Computed values

[HISS] PbSn4Te5 (R-3m, No. 166) (remark: doubtful): mean electron mass = 0.13 electron masses
[DFT (PBEsol)] Sc5InAlN7 (R3m, No. 160): volume = 10.9 Å³ per atom
[DFT (r2SCAN)] Mg2SrWO6 (C2/m, No. 12), fixed Cd2SrWO6 cell: lowest optical phonon at the zone centre (negative if imaginary) = -83.80 cm⁻¹, mean electronic relative permittivity = 3.908, long-wavelength refractive index (mean over directions) = 1.977
[DFT (PBEsol)] Ag2ZnSnTe4 (I-4): lowest optical phonon at the zone centre (negative if imaginary) = 30.08 cm⁻¹
[DFT (PBEsol)] ScAl4Sb3P2 (P1, No. 1): hole mass (harmonic mean over directions) = 0.669 m_e, shear modulus (Hill average) = 19.42 GPa, Young's modulus (Hill average) = 52.57 GPa, highest zone-centre vibration of the computed cell = 405.6 cm⁻¹, energy of mixing from ScAl4P5 and ScAl4Sb5 in the I-4 structure = 29.52 meV/atom, Poisson's ratio (Hill average) = 0.353
[MACE-MPA-0 (machine-learned potential)] ScSbO4 (Cmmm, No. 65), -3% equibiaxial strain in (010): energy relative to the unstrained cell = 38.60 meV/atom, mean in-plane stress, positive in tension = -18.14 GPa
[PET-OMat-S (machine-learned potential)] V2CIn (P63/mmc, No. 194): volume = 13.5 Å³ per atom
[hybrid DFT (HSE06)] CuNi3In4 (Im-3m, No. 229): bulk modulus = 122 GPa
[r2SCAN+D3(BJ)-ATM] MgSc2O4 (Imma, No. 74): mean electron mass = 1.03 electron masses
[AM05] TiPd7 (Fm-3m), +3% biaxial strain in the (001) plane: density of states within about 0.2 eV of the Fermi level = 1.071 states/eV per atom
[DFT (PBEsol)] FeAlGe (P4/nmm, No. 129), +2.25% shear, axes [110] and [001]: computed band gap = 0.00 eV
[DFT (r2SCAN)] InGaAlAs3 (C2221, No. 20): computed band gap = 1.10 eV
[HSEsol+SOC] Hf2TaSe4Te2 (P3m1), +1% uniaxial strain along [1-100], other dimensions held: computed band gap = 0.00 eV
[PBEsol+D3(BJ)] AlN (R3m), +0.8% uniaxial strain along [0001]: volume = 10.4 Å³ per atom [experiment: unstrained AlN (P63mc): volume 10.43 Å³/atom (diffraction)]
[MACE-MPA-0 (machine-learned potential)] Sc2Rh3Ge (R-3m, No. 166) (remark: without LO-TO splitting): top optical phonon = 283 cm⁻¹
[DFT (r2SCAN)] Pt3Cu (P63/mmc): resistivity from phonons at 300 K (in the basal plane) = 13.74 μΩ cm, resistivity from phonons at 300 K (along c) = 13.41 μΩ cm, electron-phonon coupling constant λ = 0.473, electrons' mean free path at 300 K = 5.677 nm